## HfZrTi2O8 in I-4, -1.2% biaxial strain in the (001) plane
LDA results
calculated smallest valence-to-conduction band gap at the same k-point: 3.249 eV

## RbLiNb2O6 in R3, on the lattice of KLiNb2O6
LDA results
calculated smallest valence-to-conduction band gap at the same k-point: 3.920 eV

## ZB indium(III) phosphide, +2% biaxial (001) strain at constant perpendicular cell length
PBEsol results
remark: doubtful: the gap is so narrow that the bands may be crossed or inverted
calculated smallest valence-to-conduction band gap at the same k-point: 0.098 eV
experiment: unstrained InP (F-43m): band gap 1.29 eV (298 K)

## monoclinic YSc2GaN4 in C2/m
r2SCAN results
calculated smallest valence-to-conduction band gap at the same k-point: 1.582 eV

## rhombohedral PbB2GeO6 in R-3, (0001) plane strained biaxially by -3%
HSE06@PBE results
calculated smallest valence-to-conduction band gap at the same k-point: 5.609 eV

## orthorhombic In2GaAlAs4 in Pmm2, (100) plane strained biaxially by +1.5%
r2SCAN results
calculated smallest valence-to-conduction band gap at the same k-point: 0.232 eV

## monoclinic SbBr3 (antimony tribromide) in C2/m, under uniaxial strain of -2.4% in the [100] direction
PBEsol+D3(BJ) results
calculated smallest valence-to-conduction band gap at the same k-point: 1.967 eV

## rock-salt magnesium selenide in Fm-3m, under uniaxial strain of +1.5% in the [110] direction
HSE06@PBE results
calculated smallest valence-to-conduction band gap at the same k-point: 3.206 eV
experiment: unstrained MgSe (zinc blende, F-43m): band gap 4.05 eV (300 K)

## cubic BZO, relaxed from Pm-3m
HSE06@PBE results
calculated smallest valence-to-conduction band gap at the same k-point: 5.295 eV
experiment: smallest direct gap 4.89 eV (cubic perovskite, UV-visible transmittance)

## orthorhombic Pb2SnTiO6 in Amm2
r2SCANh results
calculated smallest valence-to-conduction band gap at the same k-point: 3.349 eV

## InGaTe2 in I222, +2% biaxial strain in the (010) plane, other dimensions held
PBE results
remark: doubtful: the gap is so narrow that the bands may be crossed or inverted
calculated smallest valence-to-conduction band gap at the same k-point: 0.253 eV

## tetragonal Al5As2Sb3 in I-4m2, (001) plane strained biaxially by +1%
HSE06 results
calculated smallest valence-to-conduction band gap at the same k-point: 1.458 eV

## trigonal SnZn3O4 in P3m1
SCAN results
calculated smallest valence-to-conduction band gap at the same k-point: 0.734 eV

## Sr2AlTaO6 in P4/mmm, +1% uniaxial strain along [100]
PBEsol results
calculated smallest valence-to-conduction band gap at the same k-point: 1.679 eV

## rhombohedral BiAlO3 in R3c, (0001) plane strained biaxially by +1%
PBE0@PBE results
calculated smallest valence-to-conduction band gap at the same k-point: 5.019 eV

## Bi2Te3, sheet
PBE+D3 results
calculated smallest valence-to-conduction band gap at the same k-point: 1.270 eV

## B2Te3 in R-3c
HSE06@PBE results
calculated smallest valence-to-conduction band gap at the same k-point: 0.970 eV

## trigonal NaAgB2H8 in P3m1
GW (G0W0 from PBE) results
calculated smallest valence-to-conduction band gap at the same k-point: 5.538 eV

## YScTa2O8 in P2, +1.6% biaxial strain in the (001) plane, other dimensions held
PBE results
calculated smallest valence-to-conduction band gap at the same k-point: 4.190 eV

## cubic PbCaZrSnO6 in F-43m
PBE results
calculated smallest valence-to-conduction band gap at the same k-point: 3.202 eV

## fluorite calcium fluoride
AM05 results
calculated smallest valence-to-conduction band gap at the same k-point: 7.604 eV
experiment: smallest direct gap 12.1 eV (far-UV reflectance)

## fluorite silicon dioxide
GW (G0W0 from PBE) results
calculated smallest valence-to-conduction band gap at the same k-point: 3.437 eV
experiment: SiO2 (P42/mnm): optical gap 8.75 eV (single crystal, 290 K, optical absorption threshold)

## TlInS2-II in R-3m
HSE06@PBE results
calculated smallest valence-to-conduction band gap at the same k-point: 1.647 eV
experiment: TlInS2 (monoclinic layered, C2/c): smallest direct gap 2.28 eV (300 K, optical measurements)

## 2H-WSSe, (0001) plane strained biaxially by -1%
optB88-vdW results
calculated smallest valence-to-conduction band gap at the same k-point: 1.732 eV
experiment: WSSe (alloy, P63/mmc): optical gap 1.77 eV (1 layer, micro-photoluminescence peak)

## monoclinic ZrTiO4 (zirconium titanate) in Pc
vdW-DF-cx results
calculated smallest valence-to-conduction band gap at the same k-point: 2.971 eV
experiment: ZrTiO4 (alloy, Pbcn): band gap 3.65 eV (diffuse reflectance at room temperature)

## orthorhombic Si2As2O in Cmc2_1, constrained to the Si2P2O lattice
HSE06@PBE results
calculated smallest valence-to-conduction band gap at the same k-point: 1.438 eV

## fluorite magnesium fluoride
rev-vdW-DF2 results
calculated smallest valence-to-conduction band gap at the same k-point: 6.886 eV
experiment: MgF2 (P42/mnm): band gap 12.4 eV (reflectance)

## In2SeS in Pmn21, +1.6% biaxial strain in the (001) plane, other dimensions held
PBE+D3 results
calculated smallest valence-to-conduction band gap at the same k-point: 1.475 eV

## BiInSb2Te6, two-dimensional crystal, +1.2% equibiaxial in-plane strain
PBE+D3 results
remark: doubtful
calculated smallest valence-to-conduction band gap at the same k-point: 0.768 eV

## cubic TiRuTe in F-43m, (111) plane strained biaxially by +4.5%
r2SCAN results
calculated smallest valence-to-conduction band gap at the same k-point: 1.069 eV

## SnSi3 in Fmm2, +1.5% biaxial strain in the (010) plane
PBE results
remark: doubtful: the gap is so narrow that the bands may be crossed or inverted
calculated smallest valence-to-conduction band gap at the same k-point: 0.074 eV

## tetragonal ScGaN2 in I4_1/amd
PBE results
calculated smallest valence-to-conduction band gap at the same k-point: 1.590 eV